First-principles data

Nd3Ni13B2 (space group P6/mmm) was studied in GGA-PBE, where its atomic volume equals 13.4 A^3/atom. In experiments on it, the volume is 13.14 Å³/atom (diffraction).